MACE-MPA-0 (machine-learned potential) run on BaPO3 [P21/c] finished: formation energy per atom = -2.79 eV/atom
rev-vdW-DF2 run on lithium indium telluride (LiInTe2) [P-4m2] finished: directionally averaged hole effective mass (harmonic mean) = 0.284 m0
MACE-MPA-0 (machine-learned potential) run on ilmenite-type LiAsO3 finished: mean atomic volume = 10.1 Å³/atom [measured: volume 9.48 Å³/atom (diffraction)]
PBE run on BaZrFe4P4 [C2/m], +0.8% biaxial strain in the (100) plane finished: a-axis lattice constant = 10.56 angstrom, lattice parameter b = 3.878 angstrom, c = 7.847 angstrom, crystal density = 6.388 g/cm³, average nearest-neighbor distance = 2.357 angstrom, shortest bond length from Zr to its first coordination sphere = 3.006 angstrom
TPSS run on Nb-W compound NbW [R-3m] (remark: doubtful: it includes the strain energy of another functional's geometry) finished: formation energy per atom = 0.46 eV/atom
r²SCAN run on Ti2HfCN2 [P3m1] (remark: doubtful: it includes the strain energy of another functional's geometry) finished: formation energy per atom = -1.68 eV/atom
PBEsol run on yttrium tantalum niobium oxide (Y2TaNbO8) [C2] finished: mean atomic volume = 12.1 Å³/atom
PET-OMat-S (machine-learned potential) run on Rh-Ni-Cu compound RhNiCu [I4mm] finished: mean atomic volume = 12.4 Å³/atom
PBE0 run on magnesium manganese telluride (MgMnTe2) [P3m1] (remark: not the ground state) finished: theoretical bandgap = 3.10 eV
PBEsol run on KZnBi [P4/nmm] finished: crystal density = 5.794 g/cm³, average nearest-neighbor distance = 3.069 angstrom, a-axis lattice constant = 4.720 angstrom, c = 8.065 angstrom, mean bond length between the Zn site and its 4 nearest neighbours = 2.853 angstrom
PET-OMAD-S (machine-learned potential) run on barium strontium silicide (Ba2SrSi6) [P-3m1], biaxially strained by +0.75% in the (10-10) plane finished: mean atomic volume = 24.1 Å³/atom
mBJ run on strontium aluminum hafnium oxide (SrAl2HfO6) [R32], P = 8 GPa (remark: doubtful) finished: directionally averaged hole effective mass (harmonic mean) = 1.883 m0